DFT results

Within PBE+D3(BJ), AlAuO2 (P3m1) (remark: doubtful: it includes the strain energy of another functional's geometry) is found to have a formation energy per atom of -1.31 eV per atom.
LaLuO3 (P3m1) (at 4 GPa) was studied in GGA-PBE, where its εs equals 21.2. In experiments on LaLuO3 (perovskite, Pnma) at ambient pressure, the static permittivity is 22 (single crystal).
ordered Ga0.5Al0.5P (P3m1) was studied in GFN1-xTB (tight binding), where its bulk modulus K equals 68 GPa.
Al3YIn2N6 (Cm) (ε_biax = +1% in the (001) plane) was studied in PET-OMat-S (machine-learned potential), where its cell volume per atom equals 13.6 A^3/atom.
ordered Hf0.25Ti0.75O2 (C2/m) (ε_biax = +1% in the (100) plane) was studied in GGA-PBEsol, where its cell volume per atom equals 10.9 A^3/atom.
Within AM05, In2ScAlN4 (Cm) (-2% uniaxial strain along [100]) is found to have a cell volume per atom of 13.7 A^3/atom.
SnTiCa2O6 (I4/m) was studied in GGA-PBEsol, where its lowest zone-center optical phonon frequency (negative if imaginary) equals -145.8 cm^-1 and its one-third of the trace of the high-frequency dielectric tensor equals 4.982.
CSiO4 (P63) was studied in GGA-PBEsol, where its electron band mass equals 0.59 m_0.
Within GLLB-SC, Mo2W2SeTe7 (P3m1) (remark: doubtful) is found to have a harmonic average of the effective mass of holes over crystal directions of 0.653 m_0.
Al2InP3 (Pmm2) was studied in MS2, where its cell volume per atom equals 22.0 A^3/atom.
Within r²SCAN, La2LuAlO6 (P-6m2) is found to have a harmonic average of the effective mass of holes over crystal directions of 2.173 m_0.
Within PET-OMat-S (machine-learned potential), ordered In0.6Al0.4P (R3m) is found to have an elastic stiffness c44 of 32.04 GPa, a Poisson's ratio νH in the Hill approximation of 0.274, an estimated Vickers hardness (empirical correlation) of 5.397 GPa, a polycrystalline longitudinal sound velocity of 5.484 km/s, a transverse acoustic velocity vT in polycrystalline form of 3.060 km/s and a θD from elastic constants of 351.3 K.
Within SevenNet-0 (machine-learned potential), AlInSb2 (Ima2) is found to have a formation energy per atom of -0.14 eV per atom.
HgPdP4 (Pc) was studied in GGA-PBE (remark: doubtful: it includes the strain energy of another functional's geometry), where its formation energy per atom equals -0.04 eV per atom.
KNaI2 (R-3m) (+3% biaxial strain in the (0001) plane) was studied in r2SCAN0, where its calculated band gap Eg equals 5.71 eV.
Within GGA-PBE, BSb (I4/mmm) is found to have a cell volume per atom of 15.8 A^3/atom.
WZrLi2O6 (R3) (ε_biax = -1.5% in the (0001) plane) was studied in HSE06@PBE, where its calculated band gap Eg equals 4.97 eV.
In2GaAs3 (I-4m2) (+1.2% biaxial strain in the (001) plane) was studied in PBE+D4, where its strain energy Es equals 1.884 meV per atom and its mean in-plane normal stress in the tension-positive convention equals 0.902 GPa.
Hg2AsBr (R3m) was studied in LDA, where its density of states within about 0.2 eV of the Fermi energy equals 0.152 states/eV per atom, its G_Hill equals 5.09 GPa, its E_Hill equals 14.59 GPa, its elastic stiffness c11 equals 65.01 GPa, its elastic stiffness c12 equals 50.03 GPa and its elastic stiffness c13 equals 17.64 GPa.
Co4MgPb (P-6m2) (at 10 GPa) was studied in GGA-PBEsol, where its net magnetization equals 0.65 Bohr magnetons per atom.
Within r²SCAN, SnTiBa2O6 (P4/mmm) (ε_biax = +2% in the (110) plane) (remark: doubtful) is found to have a harmonic average of the effective mass of holes over crystal directions of 1.206 m_0.
Within GGA-PBEsol, VN (P63/mmc) (on the lattice of MoN) is found to have a nearest-neighbor distance averaged over all atoms of 2.155 angstrom and a mean bond length between the V site and its 6 nearest neighbours of 2.162 angstrom.
AgRbO (I4/mmm) (initially I4/mmm) was studied in r²SCAN, where its cell volume per atom equals 24.4 A^3/atom. When it is measured, the volume is 23.74 Å³/atom (diffraction).
Within PBE+U, Gd6WO12 (R-3) is found to have a largest local magnetic moment (spin contribution) of 6.840 μB.
Within r²SCAN, aluminum chloride (Pm-3m) is found to have an E − E(R-3c) of 175.7 meV per atom.
Al3Pt2 (P-3m1) (P = 12 GPa) was studied in GGA-PBE, where its cell volume per atom equals 15.2 A^3/atom.
Co2GaAl (P4/mmm) (+0.8% biaxial strain in the (100) plane) was studied in GGA-PBE, where its lowest zone-center optical phonon frequency (negative if imaginary) equals 180.5 cm^-1.
An ultrathin sheet of platinum diselenide (uniaxial strain of +4% in the sheet plane, transverse to the shortest primitive vector, no Poisson relaxation) was studied in LDA, where its strain energy Es equals 13.95 meV per atom and its σ2D (uniaxial, tensile positive) equals 2.829 N/m.
Within LDA, GaGe2InTe5 (P3m1) is found to have a formation energy per atom of -0.15 eV per atom.
Within GGA-PBE, Sr2Li2CTe (Pmn21) (+1.6% [100] uniaxial strain) is found to have a harmonic average of the effective mass of holes over crystal directions of 0.389 m_0.
ordered Sn0.5Si0.5O2 (Cmmm) (ε_biax = -3% in the (001) plane) was studied in HSE06@PBE, where its calculated Eg (direct) equals 4.587 eV.
An ultrathin sheet of Sn2Ge2Se5S3 (+1.2% in-plane biaxial strain) was studied in PET-MAD-S 1.6 (machine-learned potential), where its strain energy Es equals 3.276 meV per atom and its mean normal membrane stress (tension positive) equals 1.108 N/m.